At the PBEsol0+SOC level, Cd2Hg3STe4 (space group Cm) (-2.4% uniaxial strain along [010], other dimensions held) shows a computed smallest direct gap of 0.725 eV, an energy relative to the unstrained cell of 4.450 meV/atom and a uniaxial stress, positive in tension of -1.912 GPa.
According to DSH, 21R-carborundum has a computed smallest direct gap of 4.230 eV. Experiment gives SiC (3C, F-43m) a smallest direct gap of 6.0 eV (298 K).
At the DFT (r2SCAN) level, germanium disulphide (GeS2) (space group P3_121) (-1.5% biaxial strain in the (0001) plane) shows a computed smallest direct gap of 2.316 eV.
According to DFT (r2SCAN), ordered Ga0.5Al0.5BN2 (space group Amm2) (-1.5% biaxial strain in the (001) plane) has a computed smallest direct gap of 3.834 eV.
According to B1WC, LiVCoAl (space group F-43m) has a computed smallest direct gap of 1.527 eV.
According to sX-LDA, YSc2InN4 (space group Pmmm) (+2.25% biaxial strain in the (010) plane, other dimensions held) has a computed smallest direct gap of 1.512 eV.
According to TASK, KGeP (space group R3m) has a computed smallest direct gap of 2.229 eV.
At the revPBE0+SOC level, HgSc4As4Se (space group R3m) (+3% uniaxial strain along [11-20]) shows a computed smallest direct gap of 2.790 eV.
At the PBE0@PBE level, CdZn2S3 (space group P3m1) (+0.8% biaxial strain in the (11-20) plane) shows a computed smallest direct gap of 3.220 eV.
At the hybrid DFT (HSE06) level, NaAlSe2 (space group C2) (-1.2% uniaxial strain along [010]) shows a computed smallest direct gap of 3.786 eV.
According to hybrid DFT (HSE06), Rb2KTlI4 (space group P2/m) has a computed smallest direct gap of 4.306 eV.
According to DFT-PBEsol, potassium orthotungstate (K2WO4) (space group Fd-3m) has a computed smallest direct gap of 4.978 eV.
According to hybrid DFT (HSE06), CsScTe2 (space group P6_3/mmc) has a computed smallest direct gap of 2.236 eV.
At the hybrid DFT (HSE06) level, CuCNTe (space group P6_3mc) shows a computed smallest direct gap of 2.318 eV.
At the HISS+SOC level, ordered In0.25Al0.5Ga0.25As0.5Sb0.5 (space group Pm) shows a computed smallest direct gap of 0.887 eV.
At the hybrid DFT (HSE06) level, LiMgGaO3 (space group Imm2) shows a computed smallest direct gap of 5.341 eV.
According to BLYP, TiGeO4 (space group Cmmm) (+1.5% uniaxial strain along [001]) has a computed smallest direct gap of 0.876 eV.
At the SCAN level, Pb3SnS4 (space group R-3m) (at 4 GPa) (remark: doubtful: the gap is so narrow that the bands may be crossed or inverted) shows a computed smallest direct gap of 0.053 eV.
At the B3LYP level, RbTaO3 (space group Cmmm) shows a computed smallest direct gap of 4.556 eV.
At the hybrid DFT (HSE06) level, 3R-silver aluminium oxide (+2.4% biaxial strain in the (10-10) plane) shows a computed smallest direct gap of 4.011 eV, an energy relative to the unstrained cell of 15.92 meV/atom and a mean in-plane stress, positive in tension of 9.142 GPa.
According to DFT (r2SCAN), ordered AlP0.5As0.5 (space group Pmc2_1) (+1% uniaxial strain along [100]) has a computed smallest direct gap of 2.039 eV.
According to M06-HF, TlLiCd3O4 (space group Cm) has a computed smallest direct gap of 8.514 eV.
At the CAM-B3LYP level, PbSnSSe (space group R3m) (at 2 GPa) (remark: doubtful: the cell's symmetry or starting geometry may have kept it from a lower structure) shows a computed smallest direct gap of 2.379 eV.
According to AK13, ordered BeZn0.5Hg0.5S2 (space group P-42m) (+1% biaxial strain in the (001) plane, other dimensions held) has a computed smallest direct gap of 2.751 eV.
According to MGGAC, ordered Sc0.25In0.5Al0.25N (space group Amm2) has a computed smallest direct gap of 1.881 eV.
At the GLLB-SC level, Rb2Sc2F4Br3Cl (space group I4mm) (-4.5% biaxial strain in the (001) plane, other dimensions held) shows a computed smallest direct gap of 6.510 eV.
At the B3LYP+SOC level, ordered Hg0.25Zn0.75Te (space group P-43m) shows a computed smallest direct gap of 1.123 eV.
According to DD-r2SCANH, GaB2N2P (space group I-4m2) (-1% biaxial strain in the (110) plane) has a computed smallest direct gap of 1.997 eV.
At the DFT-PBEsol level, Föppl-structure dilithium peroxide (+1.6% biaxial strain in the (10-10) plane, other dimensions held) shows a computed smallest direct gap of 2.071 eV. Experiment gives unstrained LiO (P63/mmc) an optical gap of 3.0 eV (powder, 295 K, UV/Vis diffuse reflectance).
According to HSE12s, ordered Sn0.75Ge0.25O2 (space group P-4m2) (at 2.5 GPa) has a computed smallest direct gap of 4.345 eV.
According to HISS, wurtzite InAs (space group P63mc) has a computed smallest direct gap of 0.870 eV. Experimentally, InAs (wurtzite, P63mc) has a band gap of 0.48 eV (nanostructure, 10 K, polarized photocurrent spectroscopy).
According to DFT (r2SCAN), ordered K0.5Rb0.5AlSe2 (space group Pm) has a computed smallest direct gap of 3.335 eV.